compound & space group & system & method & remark & result & lab value \\
\hline
LuGaO3 & P63/mmc & +0.75% shear strain between [0001] and [11-20] & PBE & - & average nearest-neighbour interatomic distance 2.010 angstrom; smallest first-neighbour distance of oxygen 1.931 angstrom; longest center-to-vertex distance in the O coordination polyhedron 2.010 angstrom & - \\
layered perovskite Na$_2$La$_2$Ti$_3$O$_{10}$ & - & +4.5% biaxial strain in the (001) plane & PBEsol & doubtful & direction-averaged hole mass m$_h$ (harmonic mean) 1.683 m0 & - \\
rhombohedral Al1 B1 N2 & R3m & - & PW91 & - & volume 8.4 Å3/atom & - \\
CsCl-type ScCu & - & - & optB88-vdW & - & volume 17.0 Å3/atom & volume = 17.26 Å³/atom (diffraction) \\
HfNb3Se8 & Cmmm & - & PBEsol & - & density of states N(E) averaged over approximately E$_F$ ± 0.4 eV 0.567 states/eV per atom & - \\
orthorhombic C2 Hf1 N6 Nb7 & Pmm2 & at 15 GPa & PET-MAD-S 1.6 (machine-learned potential) & - & volume 10.5 Å3/atom & - \\
monoclinic Hf1 Si8 Ti7 & Pm & -1.6% uniaxial strain along [100] & PET-MAD-S 1.6 (machine-learned potential) & - & volume 15.0 Å3/atom & - \\
open-framework Si (Si24) & Cmcm & +1.5% biaxial strain in the (100) plane & GFN1-xTB (tight binding) & doubtful & average electron effective mass 0.54 m0 & unstrained Si (Fd-3m): electron mass = 0.26 mₑ (a conductivity mass) \\
baddeleyite TiO$_2$ & - & - & PBE & - & crystallographic density D$_x$ 4.434 g/cm³; average nearest-neighbour interatomic distance 1.917 angstrom; cell parameter a 4.856 angstrom; length of lattice vector b 4.910 angstrom; lattice parameter c 5.097 angstrom; conventional-cell β 100.2 ° & density = 4.72 g/cm³ (akaogiite) \\
monoclinic Si7 Sn1 & Cm & +3% uniaxial strain along [100] & PET-OMAD-S (machine-learned potential) & - & volume 21.9 Å3/atom & - \\
tetragonal Ba1 Fe2 O6 Sn1 & P4/mmm & - & PBE & - & spin polarization near the Fermi level 6.69 %; max. atomic spin moment m$_s$ 2.849 μ_B & - \\
L12 LuAl$_3$ & - & -1% biaxial strain in the (001) plane & PET-OMAD-S (machine-learned potential) & - & wavenumber of the lowest-lying optical phonon at the Brillouin zone centre (negative if imaginary) 156.8 1/cm & - \\
VNb2N3 & P-62m & - & r2SCAN & - & density of states N(E) averaged over approximately E$_F$ ± 0.4 eV 0.253 states/eV per atom & - \\
tetragonal Al12 Cr1 Mo1 Ti2 & P4/mmm & +0.75% uniaxial strain along [100] & MACE-MPA-0 (machine-learned potential) & - & volume 15.0 Å3/atom & - \\
otavite (CdCO3) & R-3c & - & GLLB-SC & - & direction-averaged hole mass m$_h$ (harmonic mean) 1.808 m0 & - \\
FeB-type YNi & Pnma & - & PBE & - & volume 19.9 Å3/atom & volume = 20.34 Å³/atom (diffraction) \\
orthorhombic C1 N2 Ta3 & Imm2 & +3.38% shear strain between [001] and [100] & PBEsol & - & average nearest-neighbour interatomic distance 2.078 angstrom; smallest first-neighbour distance of tantalum 2.036 angstrom; longest center-to-vertex distance in the Ta coordination polyhedron 2.212 angstrom & - \\
orthorhombic O3 Pd1 Sr2 & Immm & -0.75% biaxial strain in the (100) plane & r2SCAN & without LO-TO splitting & highest-frequency Γ mode without LO–TO splitting 660 1/cm & - \\
hexagonal Cu1 Sn3 Zr5 & P6$_3$/mcm & -1% uniaxial strain along [11-20] & PET-OMAD-S (machine-learned potential) & - & volume 20.4 Å3/atom & - \\
rhombohedral Lu1 Te2 Tl1 & R-3m & - & PET-OMat-S (machine-learned potential) & - & bulk modulus K 31 GPa & - \\
tetragonal Ag2 Mg1 S4 Si1 & I-4 & - & HSE06@PBE & - & theoretical band gap 2.96 eV & - \\
Sr2CoWO6 & Fm-3m & - & PET-OMat-S (machine-learned potential) & - & volume 12.9 Å3/atom & Sr2CoWO6 (P21/c): volume = 12.39 Å³/atom (diffraction) \\
tetragonal Al5 Co1 W2 & P4/mmm & +1.5% uniaxial strain along [100] & PBEsol & - & lattice parameter c 8.163 angstrom; crystallographic density D$_x$ 8.133 g/cm³; average nearest-neighbour interatomic distance 2.650 angstrom; smallest first-neighbour distance of tungsten 2.650 angstrom; longest center-to-vertex distance in the W coordination polyhedron 2.855 angstrom; mean lateral strain ε$_{lat}$ -0.524 % & - \\
hexagonal Ga1 In1 O7 Zn4 & P6$_3$/mmc & +2.4% biaxial strain in the (0001) plane & PBE & - & cell parameter a 3.405 angstrom; lattice parameter c 32.62 angstrom; crystallographic density D$_x$ 5.660 g/cm³; average nearest-neighbour interatomic distance 2.000 angstrom; smallest first-neighbour distance of oxygen 1.966 angstrom; longest center-to-vertex distance in the O coordination polyhedron 2.235 angstrom & unstrained Ga1 In1 O7 Zn4 (P63/mmc): a = 3.285, c = 32.906 Å (single crystal, single-crystal XRD) \\